Compound; Space group; System; Method; Remark; Calculated Eg^dir [eV]; experimental value
InBP₂ (112̄0) surface; No. 160; thickness t = 5.4 Å; DFT (r2SCAN); -; 0.465; -
InGaSe₂; No. 160; -; HSE06@PBE; doubtful: the step to a band edge, which was taken from another method's bands, may not hold here; 0.743; -
polar orthorhombic zirconium(IV) oxide (100) surface; -; thickness t = 10.6 Å; DFT (PBEsol); -; 3.743; bulk ZrO2 (monoclinic, P21/c): smallest direct gap 5.3 eV (electron energy loss spectroscopy)
Bi₃SbSe₂Te₄; No. 6; -; DFT (LDA); doubtful: the gap is so narrow that the bands may be crossed or inverted; 0.101; -
ZrTiN₂Cl₂; No. 10; -; LDA+U; -; 1.625; -
Cd₂ZnSTe₂ (010) surface; No. 44; thickness t = 6.5 Å; DFT (LDA); -; 0.834; -
Mg₂SnS₃ (010) surface; No. 71; thickness t = 11.0 Å; hybrid DFT (HSE06); -; 2.592; -
Li₂HfN₂; No. 164; -; PBE0@PBE; -; 4.605; -
CaGaGeH; No. 156; -; HSE06@PBE; -; 1.338; -
Rb₃Bi (0001) surface; No. 194; thickness t = 17.4 Å; WC; -; 0.334; -
Al2PSb; P3m1; (11-20) surface, 10.2 Å film; DFT (r2SCAN); -; 1.525; -
c-boron monophosphide (110) surface; -; thickness t = 9.6 Å; hybrid DFT (HSE06); -; 2.347; BP (F-43m): smallest direct gap 4.25 eV (film, photo- and electroreflectance)
CdSb; Pbca; (001) surface, 4.3 Å film; DFT (PBEsol); -; 1.167; -
GaAlO₃ (112̄0) surface; No. 148; thickness t = 4.9 Å; HSE06@PBE; -; 3.621; GaAlO3 (alloy, R-3c): band gap 6.45 eV (film, XPS energy-loss onset)
SiO₂ (silicon(IV) oxide); -; (110) surface slab, around 12 angstroms thick, outermost oxygen swapped out for sulfur; DFT (PBE); -; 3.113; -
Cd₅SSe₂Te₂; No. 160; -; PW91; doubtful: the gap is so narrow that the bands may be crossed or inverted; 0.096; -
PbCdSeTe (112̄0) surface; No. 160; thickness t = 4.3 Å; HSEsol; -; 2.647; -
Mg2CdZnS4; R-3m; (11-20) surface, 3.7 Å film; DFT (PBEsol); -; 2.808; -
Hf3TiS8; P2/m; -; GLLB-SC; -; 1.157; -
β-carborundum; -; -; PBE0@PBE; -; 6.393; smallest direct gap 6.0 eV (cubic, 300 K)
In₃Ga₂P₃As₂ (100) surface; No. 44; thickness t = 6.2 Å; DFT (PBE); -; 0.878; -
tetragonal strontium tungsten oxide; -; -; DFT (PBEsol); -; 4.382; -
Pb4TeSSe2; P4mm; (110) surface, 15.4 Å film; DFT (r2SCAN); -; 0.665; -
MgZnO2; R-3m; -; HSE06@PBE; -; 4.853; MgZnO2 (alloy, P63mc): band gap 4.5 eV (film)
MgO (magnesium monoxide); -; (110) surface slab, thickness t ≈ 8 Å; DFT (LDA); -; 3.119; -
In₃P₂As (112̄0) surface; No. 156; thickness t = 6.3 Å; DFT (r2SCAN); -; 1.142; -
hexagonal diamond (carbon); -; (101̄1) surface plane, 4.8 Å thick hydrogen-passivated film; GLLB-SC; -; 6.335; bulk C (diamond, Fd-3m): smallest direct gap 7.3 eV
InGaAl₂N₄ (112̄0) surface; No. 156; thickness t = 8.1 Å; HSE06@PBE; -; 2.289; -
GeSiO4; Cmmm; (100) surface, 15.3 Å film; DFT (PBE); -; 2.542; -
SnHfO₃; No. 148; -; HSE06@PBE; -; 4.202; -
SiSn (010) surface; No. 44; 3.7 Å thick hydrogen-passivated film; DFT (PBE); -; 1.653; -
Al₂CS (112̄0) surface; No. 160; thickness t = 6.8 Å; DFT (LDA); doubtful: the gap is so narrow that the bands may be crossed or inverted; 0.105; -